First-principles data

NaV4O10 (sodium vanadium oxide) (Pna2_1) was studied in r²SCAN+U (remark: the magnetic order is undecided), where its net spin moment equals 0.07 μ_B/atom.

Within HSE06, kesterite Cu2ZnSiSe4 is found to have a net spin moment of 0.00 μ_B/atom.

Within r²SCAN+rVV10, Tl5Br13 (thallium bromide) (F23) is found to have a net spin moment of 0.00 μ_B/atom.

Within r²SCAN, LiCu2PS4 (Pc) is found to have a net spin moment of 0.00 μ_B/atom.

CdFeSc4O8 (cadmium iron scandium oxide) (F-43m) was studied in r²SCAN+U, where its net spin moment equals 0.00 μ_B/atom.

Rb2LiVS4 (rubidium lithium vanadium sulfide) (Fddd) was studied in r²SCAN+rVV10, where its net spin moment equals 0.00 μ_B/atom.

Within r²SCAN+U, Li3Ni3MnO8 (lithium nickel manganese oxide) (C2/m) is found to have a net spin moment of 0.27 μ_B/atom.

double perovskite Ca2FeMoO6 was studied in r²SCAN+U, where its net spin moment equals 0.40 μ_B/atom. In experiments on it, the saturation moment per atom is 0.37 μB (monoclinic double perovskite, ceramic, SQUID magnetometry).